Simulation summary

Within PBEsol, a sheet of HfSSe (remark: doubtful: it includes the strain energy of another functional's geometry) is found to have an energy of formation of -1.44 eV per atom.

Within LDA, Bi3SbTe6 (space group #6) is found to have a theoretical smallest direct gap of 0.269 eV.

Within r²SCAN, GeHf2O8Si (space group #119) ([110], [001] shear strain component = +4.5%) is found to have a mean electron mass of 0.60 electron masses.

Within PBE+D3(BJ), Re2S3Te (space group P3m1) is found to have a net moment of 0.09 μB per atom.

Cd4Pt3 (space group #12) was studied in PBE, where its volume equals 21.1 Å³ per atom.

MgO6Sn5 (space group #99) ((001) plane strained biaxially by -1.5%) was studied in PBE+D3(BJ), where its energy relative to the unstrained cell equals 4.490 meV/atom and its mean in-plane stress, positive in tension equals -2.667 GPa.

CsLi3S2 (space group P-3m1) (-2% biaxial strain in the (0001) plane) was studied in PET-OMAD-S (machine-learned potential), where its volume equals 30.7 Å³ per atom.

AlSb was studied in LDA, where its volume equals 28.4 Å³ per atom. As measured, it has a volume of 28.86 Å³/atom (diffraction).

Within HSE06@PBE, cerussite (CO3Pb) is found to have a theoretical smallest direct gap of 4.852 eV. Measurements on it find a band gap of 4.4 eV.

MgNaSb (space group #129) ((001) plane strained biaxially by -3.6%) was studied in PBE, where its energy relative to the unstrained cell equals 15.68 meV/atom and its mean in-plane stress, positive in tension equals -2.581 GPa.

Within r²SCAN, O6Si2SnZn (space group #15) ((100) plane strained biaxially by +0.75%) (remark: doubtful) is found to have a hole mass (harmonic mean over directions) of 3.555 m_e.

Within SCAN, SrBaZr2O6 (space group Pmm2) (remark: doubtful: it includes the strain energy of another functional's geometry) is found to have an energy of formation of -3.65 eV per atom.